Calculated properties

tetragonal Co₃Fe₂Ni₃ [P4̄m2, #115] (-1% (001) biaxial strain) was studied in MEAM (force field), where its cell volume per atom equals 11.2 Å³/atom. monoclinic BCaNaO₃ [C2/c, #15] was studied in SevenNet-l3i5+D3(BJ) (machine-learned potential), where its cell volume per atom equals 12.2 Å³/atom. Within PET-OMAD-S (machine-learned potential), Zr2Nb3C2N3 [Cm] (+4.5% uniaxial strain along [100]) is found to have a cell volume per atom of 11.5 Å³/atom. monoclinic BiGeMg₁₀ [C2, #5] (+0.8% (001) biaxial strain) was studied in DFT-LDA, where its cell volume per atom equals 21.8 Å³/atom. Within PET-OMat-S (machine-learned potential), Co2Pd [I4/mcm] is found to have a cell volume per atom of 13.7 Å³/atom. WNbCN [I-4m2] was studied in DFT (PBEsol), where its cell volume per atom equals 10.4 Å³/atom. tetragonal HfO₈Si₂Sn [I4̄m2, #119] (+1% (110) biaxial strain) was studied in DFT (PBE), where its cell volume per atom equals 11.2 Å³/atom. trigonal BInNSb [P3m1, #156] (-1.2% (0001) biaxial strain) was studied in DFT-LDA, where its cell volume per atom equals 16.3 Å³/atom. cubic In [Pm3̄m, #221] was studied in DFT-LDA, where its cell volume per atom equals 26.5 Å³/atom. In the lab, In (I4/mmm) shows a volume of 25.49 Å³/atom (diffraction). rhombohedral Al₂NP [R3m, #160] was studied in DFT (PBEsol), where its cell volume per atom equals 15.0 Å³/atom. Within r2SCAN meta-GGA, SnGe3Se2Te2 [C2/m] is found to have a cell volume per atom of 25.9 Å³/atom. PtNi3 [Cmmm] was studied in EAM (force field), where its cell volume per atom equals 11.5 Å³/atom. Within SevenNet-0 (machine-learned potential), tetragonal BaFe₂HfSi₂ [P4mm, #99] (+0.8% (100) biaxial strain) is found to have a cell volume per atom of 20.3 Å³/atom. orthorhombic MoN₂W [Pmm2, #25] (-0.5% (010) biaxial strain) was studied in DFT (PBE), where its cell volume per atom equals 10.2 Å³/atom. Sn2SSe3 [P-3m1] (P-3m1 order with 12% unlike pairs) was studied in PET-MAD-S 1.6+D3(BJ) (machine-learned potential), where its cell volume per atom equals 25.2 Å³/atom. Within rigid-ion Morse (force field), monoclinic AlO₃Sc [C2/c, #15] is found to have a cell volume per atom of 9.8 Å³/atom. In experiments on AlO3Sc (Pnma), the volume is 9.30 Å³/atom (diffraction). InBSb2 [R3m] was studied in DFT (PBE), where its cell volume per atom equals 26.8 Å³/atom. trigonal CdSSeZn [P3m1, #156] (+1% (0001) biaxial strain) was studied in Stillinger-Weber (force field), where its cell volume per atom equals 23.9 Å³/atom. orthorhombic GeNb₃SnV₃ [Pmm2, #25] (ε_[010] = -0.8%, uniaxial) was studied in DFT (PBE), where its cell volume per atom equals 16.3 Å³/atom. Within PET-OMAD-S (machine-learned potential), hexagonal Ba₅Bi₃ [P6₃/mcm, #193] is found to have a cell volume per atom of 43.4 Å³/atom. Within PET-OMat-S (machine-learned potential), orthorhombic CoCu₂Pt₂Rh [Pmm2, #25] is found to have a cell volume per atom of 13.5 Å³/atom. cubic HgMgS₈Tm₄ [F4̄3m, #216] was studied in DFT-LDA, where its cell volume per atom equals 23.1 Å³/atom. Within rev-vdW-DF2, Pt3Se4Te2 [P-3m1] is found to have a cell volume per atom of 22.1 Å³/atom. Within DFT (PBEsol), NiCr2S4 [Fd-3m] (remark: doubtful) is found to have a cell volume per atom of 15.5 Å³/atom.